Computed values

ZrAu4Zn3 [R-3m, no. 166] / DFT-r2SCAN / average net Bader charge per Zr atom 1.82 e / average net Bader charge per Au atom -0.86 e / average net Bader charge per Zn atom 0.53 e
rhombohedral BiFeO3 [R3c] / r²SCAN+U / elastic constant C11 229 GPa / elastic constant C12 120 GPa / elastic constant C13 48.9 GPa / elastic constant C33 158 GPa / elastic constant C44 39.2 GPa / elastic constant C14 24.7 GPa; vs lab value: C11 = 215 GPa (by acoustic pump-probe spectroscopy, on a single crystal), C44 = 40 GPa (by acoustic pump-probe spectroscopy, on a single crystal)
Ca2Ni6As5 [I4/mmm, no. 139] / DFT-r2SCAN / PDOS(E_F) of calcium 3d orbitals per eV per atom of Ca 0.32 / PDOS(E_F) of nickel 3d orbitals per eV per atom of Ni 0.80 / PDOS(E_F) of arsenic 4s orbitals per eV per atom of As 0.040 / PDOS(E_F) of arsenic 4p orbitals per eV per atom of As 0.39
PuBr2Cl5 [C2/m, no. 12] / r²SCAN+rVV10 / size of the spin moment per plutonium atom with spin-orbit interaction included 3.18 μ_B
Zr3Co2PtAl3 [P-62m, no. 189] / DFT-r2SCAN / interband part of Im ε(ω) at a photon energy of 0.5 eV 38 / interband part of Im ε(ω) at a photon energy of 0.75 eV 16 / interband part of Im ε(ω) at a photon energy of 1 eV 22 / interband part of Im ε(ω) at a photon energy of 1.25 eV 27 / interband part of Im ε(ω) at a photon energy of 1.5 eV 31 / interband part of Im ε(ω) at a photon energy of 2 eV 30
K2La2USe6 [C2/m, no. 12] / r²SCAN+rVV10 / size of the spin moment per uranium atom with spin-orbit interaction included 1.86 μ_B
NbFe2Pt3 [P4/mmm, no. 123] / DFT-r2SCAN / reflectance at 450 nm 58 % / reflectance at 550 nm 62 % / reflectance at 633 nm 66 % / reflectance at 650 nm 65 %
ZrRhPtIn [I-4m2, no. 119] / DFT-r2SCAN / DOS at E_F with SOC 0.17 per eV per atom